Compound & Symmetry & System & Functional & Calculated smallest direct gap [eV] & expt. \\
\hline
ordered Ge0.5Si0.5O2 & Cmmm & biaxially strained by -2% in the (100) plane & HSE06@PBE & 5.640 & - \\
MoO3 & - & nanosheet, uniaxially strained in-plane by +1%, normal to a shortest lattice vector, remaining dimensions unchanged & GGA-PBE & 2.946 & - \\
cubic antiperovskite Ca3NAs & - & - & HSE06@PBE & 1.798 & - \\
InGa3Al2P6 & Pm & +1% uniaxial strain along [010] & GW (G0W0@PBE) & 2.177 & - \\
h-BN & P63/mmc & - & HSE06@PBE & 4.854 & BN (hexagonal (layered), P63/mmc): smallest direct gap = 6.42 eV (film, 300 K, photocurrent excitation spectroscopy) \\
Al5P4As & Cm & - & HSE06@PBE & 2.541 & - \\
KNaGeAs2 & Ima2 & - & HSE06@PBE & 1.384 & - \\
θ-Al2O3 & C2/m & -1.5% biaxial strain in the (001) plane & GGA-PBE & 5.172 & unstrained Al2O3 (α, R-3c): band gap = 8.7 eV (single crystal) \\
rock-salt NaF & Fm-3m & +0.75% biaxial strain in the (111) plane & GGA-PBE & 6.066 & unstrained NaF (Fm-3m): band gap = 11.5 eV \\
LiBiV4O12 & P-1 & at 5 gigapascals & PBE0 & 3.165 & - \\
PbCdSeTe & R3m & - & HSE & 1.230 & - \\
FeB2 & Pnma & biaxially strained by +2% in the (010) plane & HSE & 1.434 & - \\
BaLaGaO4 & I4mm & +3% [001] uniaxial strain, lateral dimensions fixed & HSE06@PBE & 4.393 & - \\
La2O2Te & I4/mmm & - & LDA & 2.074 & - \\
LaY2ScO6 & P3m1 & - & GW (G0W0@PBEsol) & 5.749 & - \\
Al3PAsSb & P3m1 & +1% [11-20] uniaxial strain & SCAN & 0.899 & - \\